Comparing methods with experiment: lattice constant a

### perovskite KZnF3 (Pm-3m)
| source | value | notes |
|---|---|---|
| PBE0 | 4.076 Å | calculated |
| PBEsol | 4.052 Å | calculated |
| LDA | 3.973 Å | calculated |
| HSE06 | 4.079 Å | calculated |
| vdW-DF-cx | 4.072 Å | calculated |
| experiment | 4.055 Å | cubic perovskite, X-ray diffraction |
| experiment | 4.05 Å | - |

### CsCrI3 (P63/mmc)
| source | value | notes |
|---|---|---|
| PBEsol | 7.975 Å | calculated |
| experiment | 8.107 Å | diffraction structure refinement |

### Laves phase RbBi2
| source | value | notes |
|---|---|---|
| r2SCAN | 9.628 Å | calculated |
| r²SCAN0 | 9.603 Å | calculated |
| vdW-DF-cx | 9.508 Å | calculated |
| PBE0 | 9.634 Å | calculated |
| vdW-DF2 | 9.967 Å | calculated |
| experiment | 9.601 Å | C15 Cu2Mg type |
| experiment | 9.609 Å | C15 |

### Li2SrSiS4 (I-42m)
| source | value | notes |
|---|---|---|
| r2SCAN | 6.495 Å | calculated |
| experiment | 6.469 Å | tetragonal |

### LuB12 (Fm-3m)
| source | value | notes |
|---|---|---|
| r2SCAN | 7.442 Å | calculated |
| PBEsol | 7.415 Å | calculated |
| experiment | 7.464 Å | UB12 type |
| experiment | 7.465 Å | - |

### L12 YbIn3
| source | value | notes |
|---|---|---|
| r2SCAN | 4.604 Å | calculated |
| PBEsol | 4.557 Å | calculated |
| PBE0 | 4.67 Å | calculated |
| rVV10 | 4.681 Å | calculated |
| LDA | 4.49 Å | calculated |
| experiment | 4.611 Å | diffraction |
| experiment | 4.616 Å | ordered Cu3Au type |

### DyCo4B4 (P42/nmc)
| source | value | notes |
|---|---|---|
| PBE | 5.002 Å | calculated |
| experiment | 5.026 Å | 298 K |

### MgEr4Ni (F-43m)
| source | value | notes |
|---|---|---|
| PBE | 13.47 Å | calculated |
| experiment | 13.543 Å | X-ray diffraction |

### 1T-TiTe2 (P-3m1)
| source | value | notes |
|---|---|---|
| OFR2 | 3.759 Å | calculated |
| HSE06 | 3.772 Å | calculated |
| r2SCAN | 3.804 Å | calculated |
| PBE | 3.762 Å | calculated |
| LDA | 3.666 Å | calculated |
| experiment | 3.76 Å | CdI2 type |

### Nd2Hf2O7 (Fd-3m)
| source | value | notes |
|---|---|---|
| PBE | 10.7 Å | calculated |
| experiment | 10.648 Å | pyrochlore |
| experiment | 10.646 Å | polycrystal, 295 K, synchrotron X-ray diffraction |

### CaNiN (P42/mmc)
| source | value | notes |
|---|---|---|
| PBEsol | 3.513 Å | calculated |
| r2SCAN | 3.524 Å | calculated |
| experiment | 3.581 Å | - |

### BeCo (Pm-3m)
| source | value | notes |
|---|---|---|
| PBE | 2.592 Å | calculated |
| PBEsol | 2.565 Å | calculated |
| r2SCAN | 2.574 Å | calculated |
| experiment | 2.615 Å | CsCl type |